At the DFT (r2SCAN) level, ThNi$_2$ (P6/mmm, No. 191) shows a cell volume per atom of 18 Å³ per atom. Experimentally, ThNi2 (P6/mmm) has a volume of 17.47 Å³/atom (diffraction).
According to DFT (r2SCAN), CaPbBi$_2$Te$_5$ (P3m1, No. 156) has a bulk elastic modulus of 25 GPa.
According to the study of a defect in DD-RSH-CAM (with r2SCAN's lattice and size correction), a K$_{\mathrm{Ba}}$ center in NaCl-type baria has a depth of the defect donor level below the conduction band edge (DD-RSH-CAM functional) of 3.86 eV, a DD-RSH-CAM acceptor ionisation energy of the defect, measured from the valence band edge of 1.24 eV and a min(E$_T$ − E$_V$, E$_C$ − E$_T$) for the deepest defect level in DD-RSH-CAM of 1.24 eV.
According to hybrid DFT (HSE06), InOCl (Pmmn) has a theoretical band gap of 4.0 eV.
According to r2SCAN+rVV10, BeAl2SnP4 (I-4) has a magnetization M of 0.0 μB per atom.
According to r2SCAN+rVV10, CsInSbTe (C2/c, No. 15) has a theoretical band gap of 0.5 eV.
At the DFT (r2SCAN) level, W$_3$CoB$_3$ (Cmcm, No. 63) shows a cell volume per atom of 10 Å³ per atom. Experimentally, it has a volume of 10.24 Å³/atom (diffraction).
At the r2SCAN+rVV10 level, TlCu3S2 (C2/m) shows a heat of formation of -0.3 eV/atom. When TlCu3S2 (C2/m) is measured, the formation enthalpy is -145.8 kJ/mol (298 K, EMF).
At the hybrid DFT (HSE06) level, Sr$_3$Ga$_3$Ge$_2$TaO$_{14}$ (P321, No. 150) shows a magnetization M of 0.0 μB per atom.
According to DFT (r2SCAN), Ta$_3$Ni$_4$Pt$_2$ (Immm, No. 71) has a magnetization M of 0.0 μB per atom.
At the DFT (r2SCAN) level, PaPt$_2$In (Amm2, No. 38) shows a bulk elastic modulus of 148 GPa.
According to DFT (r2SCAN), a (201) slab of CuBe$_{11}$Se$_{12}$ (Fdd2, No. 43) (remark: perhaps lowered by a distortion) has a surface energy per unit area of 0.2 J/m2.
At the r2SCAN+rVV10 level, GeSi5 (Pbam) shows a bulk elastic modulus of 91 GPa.
At the DFT (r2SCAN) level, calcite-type chromium orthoborate shows a magnetization M of 0.0 μB per atom.
At the DFT (r2SCAN) level, TiTaCN (P6$_3$mc, No. 186) shows a theoretical band gap of 0.0 eV.
According to r2SCAN+rVV10, lithium borocarbide (P6$_3$/mmc, No. 194) has a density ρ of 2.18 g/cm^3, an energy above the convex hull of competing phases of -88 meV atom⁻¹ and a cohesive energy per atom of 5.65 eV/atom.
According to DFT (r2SCAN), Zn$_8$FeGa$_3$O$_9$N$_3$ (P1, No. 1) has a heat of formation of -1.3 eV/atom.
At the DFT (r2SCAN) level, a (0001) slab of Fe$_4$AlSi$_3$ (R3, No. 146) shows a surface energy per unit area of 2.3 J/m2.
At the DFT (r2SCAN) level, Mn$_5$Fe$_5$Si$_6$ (Amm2, No. 38) shows a cell volume per atom of 12 Å³ per atom.
According to r2SCAN+U, Y2Co2O7 (Fd-3m) has a theoretical band gap of 1.0 eV.
According to DFT (r2SCAN), barium disilicate (Cmce, No. 64) has a bulk elastic modulus of 121 GPa.
At the r2SCAN+rVV10 level, a (210) slab of KWO$_3$ (Pm$\bar{3}$m, No. 221) shows a workfunction of 3.0 eV.
At the DFT (r2SCAN) level, Ca3HfZn10 (Immm) shows a cell volume per atom of 19 Å³ per atom.
At the DFT (r2SCAN) level, Ti$_2$Co$_3$Si (P6$_3$/mmc, No. 194) shows a heat of formation of -0.5 eV/atom.
According to DFT (r2SCAN), ZnSc$_5$GaAl$_4$O$_{16}$ (P2/m, No. 10) has a density ρ of 4.21 g/cm^3, an energy above the convex hull of competing phases of 34 meV atom⁻¹ and a cohesive energy per atom of 6.43 eV/atom.
According to hybrid DFT (HSE06), LiMg$_{15}$Al$_2$Te$_{18}$ (P$\bar{1}$, No. 2) has a theoretical band gap of 2.9 eV.
According to DFT (r2SCAN), TaWB$_2$ (C2/m, No. 12) has a heat of formation of -0.6 eV/atom.
According to DFT (r2SCAN), Co$_5$B$_2$As (I4/mcm, No. 140) has a density ρ of 8.38 g/cm^3, an energy above the convex hull of competing phases of 79 meV atom⁻¹, a cohesive energy per atom of 4.98 eV/atom and a N(E$_F$) of 0.26 per eV per atom.
According to DFT (r2SCAN), PaBO4 (I41/a) has a density ρ of 8.48 g/cm^3, an energy above the convex hull of competing phases of 149 meV atom⁻¹ and a cohesive energy per atom of 7.14 eV/atom.
At the r2SCAN+rVV10 level, Ba$_3$AlN$_3$ (P2$_1$/c, No. 14) shows a density ρ of 5.90 g/cm^3, an energy above the convex hull of competing phases of 35 meV atom⁻¹ and a cohesive energy per atom of 4.51 eV/atom.
According to HSE06+D3, Cd$_2$OF$_2$ (P$\bar{3}$m1, No. 164) has a magnetization M of 0.0 μB per atom.
At the HSE06 (on a learned potential's structures, which DFT didn't relax again where its forces were small, with any size correction from that potential's own relaxations, and in HSE06's lattice) level, ScCrO3 (R3c) (ion: O, by: vacancy, directions: 1) (remark: here with no correction for the supercell's size) shows an O vacancy migration barrier along the lowest-energy path (HSE06) of 1.00 eV.